Calculated properties

NbNi₂ (Immm, No. 71) by DFT-PBEsol => minimum optical phonon frequency ω_min at the Γ point (imaginary modes negative) 167.0 cm-1
NbCu (P4/mmm, No. 123) by MACE-MPA-0 (machine-learned potential) => bulk modulus B 157 GPa
Ca2N2Br (C2/c), +1% biaxial strain in the (010) plane, other dimensions held by DFT-PBEsol => theoretical VBM–CBM gap 0.00 eV
Ge₂Bi₂Se₅, 2D sheet, biaxially strained in plane by -0.5% by DFT-r2SCAN => E_strained − E_unstrained 0.544 meV/atom, average in-plane stress σ_2D (+ tensile, − compressive) -0.905 N/m
V₃FeAl₂C₂ (P3m1, No. 156), -2% (0001) biaxial strain by PBEsol+DMFT => theoretical VBM–CBM gap 0.00 eV
FeRh₂S₄ (P1̄, No. 2), uniaxial [001] strain of -1% by DFT-PBEsol => a-axis lattice constant 3.439 angstrom, b-axis lattice constant 5.962 angstrom, unit-cell edge length c 5.938 angstrom, density 6.358 g/cm³, mean NN distance 2.282 angstrom, shortest S nearest-neighbour distance 2.267 angstrom
Cs5LiSbAs (R3m) by DFT-HSE06 => density 4.069 g/cm³, mean NN distance 3.340 angstrom, a-axis lattice constant 6.400 angstrom, unit-cell edge length c 29.96 angstrom, average distance from the Cs site to the atoms in its nearest-neighbour shell 4.100 angstrom
Nb₄N₃ (R3̄m, No. 166) by PET-MAD-S 1.6 (machine-learned potential) => C44 132.6 GPa, ν_VRH 0.322, longitudinal sound speed in the polycrystalline material 5.860 km s⁻¹, transverse acoustic velocity v_T in polycrystalline form 3.000 km s⁻¹, Debye temperature from elastic constants 435.8 K
Sr₃SnSe (Pm3̄m, No. 221) by AM05 => longitudinal sound speed in the polycrystalline material 3.696 km s⁻¹, transverse acoustic velocity v_T in polycrystalline form 2.185 km s⁻¹, Debye temperature from elastic constants 213.7 K
IrRh2Fe3Pt2 (Fmmm) by MACE-MPA-0 (machine-learned potential) => cell volume per atom 14.1 A^3/atom
Ta₁₁Mn (Cmmm, No. 65) by DFT-r2SCAN => cell volume per atom 17.5 A^3/atom
AuTlBr4 (C2/m) by r2SCAN+rVV10 (remark: doubtful) => m_h* (harmonic average over directions) 1.226 m₀
BaRuPF (P4/nmm) by MS-PBEl => near-Fermi-level density of states (DOS, window half-width ≈ 0.2 eV) 0.251 states/eV per atom
Pt3Sn (Fm-3m) by RPA@r2SCAN (remark: doubtful: it includes the strain energy of another functional's geometry) => E_form -0.31 eV per atom [experiment: Pt3Sn (Pm-3m): formation enthalpy = -200 kJ/mol (give or take 0.022, at 298 K, by direct calorimetry)]
Sn5SiC4 (Cm), at 16 GPa by DFT-PBEsol => near-Fermi-level density of states (DOS, window half-width ≈ 0.2 eV) 0.307 states/eV per atom
Ti₂RuNi₂Si₅ (P4mm, No. 99) by HSEsol => theoretical VBM–CBM gap 0.00 eV